DFT results

Calculations on monoclinic Rh₂CrTe₄ (space group C2/m, no. 12) (-3% biaxial strain in the (100) plane) with GGA-PBEsol yield a cell volume per atom of 21.1 Å³ per atom.
With GGA-PBEsol, we obtain for Mn6ZnSnN2 (space group P4/mmm) a density of electronic states g(E) within roughly 0.2 eV on either side of the Fermi level of 0.765 states/eV per atom, a spin polarization around the Fermi energy of -28.38 %, a maximum spin magnetic moment on a single atom of 1.077 Bohr magnetons, an E_MAE (easy axis > 0) of -0.013 meV atom⁻¹, a MCA energy density (+ easy axis, − easy plane) of -0.198 MJ/m³ and a local orbital moment on the most magnetic species of 0.022 Bohr magnetons.
With DFT-LDA, we obtain for orthorhombic IrUGe₂ (space group Immm, no. 71) a density of electronic states g(E) within roughly 0.4 eV on either side of the Fermi level of 1.714 states/eV per atom, a spin polarization around the Fermi energy of 66.71 % and a maximum spin magnetic moment on a single atom of 1.796 Bohr magnetons.
Calculations on hafnon (hafnium silicate) (+0.75% uniaxial strain along [110]) with PET-OMAD-S (machine-learned potential) yield a cell volume per atom of 10.7 Å³ per atom. As measured, unstrained HfSiO4 (I41/amd) has a volume of 10.73 Å³/atom (diffraction).
With CAM-B3LYP, we obtain for trigonal Be₅Hg₃S₇Se (space group P3m1, no. 156) (+0.8% biaxial strain in the (10-10) plane) a calculated VBM–CBM gap of 3.99 eV.
Calculations on trigonal ordered Hg₀.₃₇₅Mg₀.₆₂₅S₀.₈₇₅Se₀.₁₂₅ (space group P3m1, no. 156) with GLLB-SC yield a conduction-band effective mass of 0.22 m_e.
Calculations on tetragonal Al₂SSe₂ (space group I4₁md, no. 109) (at 1 GPa) with HSE yield a calculated minimum vertical band gap of 3.518 eV and a harmonic average of the effective mass of holes over crystal directions of 0.496 m_e.
Calculations on orthorhombic Ni₃Sr₄As (space group Pmm2, no. 25) with HSE yield a density of electronic states g(E) within roughly 0.2 eV on either side of the Fermi level of 0.374 states/eV per atom.
With GGA-PBEsol, we obtain for triclinic In₆PAs₂Sb₃ (space group P1, no. 1) (remark: doubtful: it relaxed to a cell whose proportions differ from the given one's by over 8%) a cell volume per atom of 30.8 Å³ per atom.
With r²SCAN+rVV10, we obtain for tetragonal LaSiBi₂ (space group P4/mmm, no. 123) a calculated VBM–CBM gap of 0.00 eV.
Calculations on tetragonal TaZr₅Ge₄ (space group P4/m, no. 83) (+2% biaxial strain in the (001) plane) with GAM (remark: doubtful: the k-mesh, or the interpolation on it, may be too coarse) yield a density of electronic states g(E) within roughly 0.2 eV on either side of the Fermi level of 0.578 states/eV per atom.
With LC-ωPBE, we obtain for rhombohedral AuIrF₆ (space group R3̄, no. 148) (remark: doubtful) a calculated VBM–CBM gap of 6.51 eV.
With r²SCAN+rVV10, we obtain for 1T-tungsten disulfide a density of electronic states g(E) within roughly 0.2 eV on either side of the Fermi level of 0.372 states/eV per atom, a ⟨vF⟩ of 4.514 10⁵ m/s, an arithmetic mean of the Voigt and Reuss shear moduli of 37.46 GPa, a modulus of elasticity (Hill average) of 90.68 GPa, an energy difference ΔE with respect to the trigonal prismatic 2H phase of 315.7 meV atom⁻¹ and a Poisson's ratio (Hill) of 0.210. As measured, WS2 (P63/mmc) has a Young's modulus of 302.4 GPa (monolayer).
Calculations on monoclinic Hf₃Se₄Te₂ (space group C2/m, no. 12) (at 1.5 GPa) with rev-vdW-DF2 yield a cell volume per atom of 25.6 Å³ per atom.
Calculations on Ca2MnBiO6 (space group C2/m) (-2.4% uniaxial strain along [010]) with v2-sregTM yield a density of electronic states g(E) within roughly 0.2 eV on either side of the Fermi level of 0.215 states/eV per atom, a spin polarization around the Fermi energy of 15.10 % and a maximum spin magnetic moment on a single atom of 2.717 Bohr magnetons.
Calculations on rhombohedral PbMgSSe (space group R3m, no. 160) (+1.2% uniaxial strain along [0001]) with GGA-PBEsol yield an average Poisson strain of -0.388 %.
With HSE, we obtain for monoclinic ordered Cs₀.₅K₀.₅ZnSb₀.₇₅P₀.₂₅ (space group Cm, no. 8) a cell volume per atom of 32.5 Å³ per atom.
Calculations on trigonal ordered Mg₂Zn₀.₅Hg₀.₅As₂ (space group P3m1, no. 156) (-4.5% uniaxial strain along [0001], other dimensions held) with TASK yield a median ħω of optical transitions of 4.685 eV.
Calculations on tetragonal ordered Mg₀.₅Cd₀.₅S₀.₅Te₀.₂₅Se₀.₂₅ (space group P4/mmm, no. 123) with GGA-PBEsol yield a formation energy of -0.77 eV per atom.
Calculations on tetragonal Mn₂UGe₂ (space group I4/mmm, no. 139) (+1.2% biaxial strain in the (001) plane) with HISS yield a density of electronic states g(E) within roughly 0.2 eV on either side of the Fermi level of 0.249 states/eV per atom, a spin polarization around the Fermi energy of -10.02 % and a maximum spin magnetic moment on a single atom of 4.232 Bohr magnetons.
Calculations on hexagonal AlIrSc (space group P6̄2m, no. 189) with PET-OMat-S (machine-learned potential) (remark: doubtful: it relaxed to a cell whose proportions differ from the given one's by over 8%) yield a formation energy of -0.93 eV per atom.
With GGA-PBEsol, we obtain for rhombohedral CoV₃Hf₂ (space group R3̄m, no. 166) (at 10 GPa) a density of electronic states g(E) within roughly 0.2 eV on either side of the Fermi level of 0.849 states/eV per atom.
With r²SCAN+rVV10, we obtain for tetragonal AlNi₂Mg (space group P4/mmm, no. 123) a cell volume per atom of 12.6 Å³ per atom.
Calculations on B20 AlPt (-2.4% uniaxial strain along [001]) with PET-MAD-S 1.6 (machine-learned potential) yield a cell volume per atom of 14.4 Å³ per atom.
Calculations on rhombohedral ordered Hf₁.₅Ti₁.₅Ir (space group R32, no. 155) with r²SCAN yield a density of 12.66 g/cc, an avg. NN distance rNN of 2.653 Å, an a-axis length of 7.241 Å, a unit cell dimension c of 9.212 Å and an average nearest-neighbor distance at the 14-coordinate Hf site of 3.017 Å.
With r²SCAN+D3(BJ), we obtain for TiSnTaSe6 (space group P3m1) a cell volume per atom of 23.4 Å³ per atom.
Calculations on trigonal Zn₂BePbTe₄ (space group P3m1, no. 156) with r²SCAN yield an absorption edge at α = 10 μm⁻¹ of 2.434 eV, an optical reflectance for 589 nm light of 28.39 %, a 589 nm refractive index of 3.246, a k at 589 nm of 0.320, a 193 nm refractive index of 1.355 and a k at 193 nm of 2.219.
With HSE06+D3(BJ), we obtain for monoclinic XeC₂O₄F₂ (space group C2/m, no. 12) (at 1 GPa) (remark: without LO-TO splitting) a highest phonon wavenumber at q = 0 (without LO–TO splitting) of 2419 cm⁻¹.
With r²SCAN+D3(BJ), we obtain for triclinic C₂₆H₂₆S₂ (space group P1̄, no. 2) (at 1 GPa) a min. optical phonon freq. at Γ (imag. as negative) of 62.54 cm⁻¹.
With r²SCAN, we obtain for Pd5SnPb (space group P4/mmm) (-1% uniaxial strain along [001]) an a-axis length of 4.067 Å, a unit cell dimension c of 7.574 Å, a density of 11.37 g/cc, an avg. NN distance rNN of 2.772 Å, a shortest Pb–neighbor distance in the first coordination shell of 2.763 Å and a largest Pb–ligand distance in the first coordination shell of 2.763 Å.
Calculations on tetragonal Pt₉Pd₃Sc₂Mg₂ (space group I4/mmm, no. 139) with r²SCAN yield a cell volume per atom of 15.5 Å³ per atom.
With r²SCAN+SOC, we obtain for Cu3Au-type Pt₃V (remark: doubtful) a net magnetization of 0.34 μ_B/atom. When it is measured, the saturation moment per atom is 0.0253 μB (Cu3Au type, atomically ordered).